First-principles data

crystal  symmetry  theory  result  experimental value
triclinic ZnNa<sub>4</sub>O<sub>3</sub>  P-1, triclinic  DFT-HSE06  calculated least direct gap 3.01 eV  -
monoclinic Ra(N<sub>3</sub>)<sub>2</sub> (radium azide)  C2/c, monoclinic  DFT-HSE06  calculated least direct gap 4.54 eV  -
CdIn2Te4  I-42m  HSEsol  calculated least direct gap 1.32 eV; calculated band gap with spin-orbit coupling 1.03 eV; density 5.88 g/cm³; energy above competing phases -16 meV/atom  CdIn2Te4 (I-4): band gap 1.27 eV (optical absorption); CdIn2Te4 (I-4): smallest direct gap 1.25 eV; CdIn2Te4 (tetragonal, I-4): density 5.88 g/cm³
Ba3Zr3O6(BO3)2  P-62m  DFT-HSE06  calculated least direct gap 5.46 eV  -
hexagonal CsTaCl<sub>6</sub> (cesium hexachlorotantalate)  P6<sub>3</sub>mc, hexagonal  DFT-r2SCAN  calculated least direct gap 3.24 eV; calculated band gap with spin-orbit coupling 3.13 eV  -
rhombohedral Bi<sub>2</sub>TeSe<sub>2</sub>  R-3m, rhombohedral  DFT-HSE06  calculated least direct gap 0.36 eV  Bi2TeSe2 (alloy, R-3m): band gap 0.25 eV (ARPES at 10-80 K)
tetragonal MgCaTe<sub>2</sub>  I-42d, tetragonal  DFT-HSE06  calculated least direct gap 3.56 eV  -
KAg2SbSe4  I222  DFT-PBE  calculated least direct gap 0.26 eV  -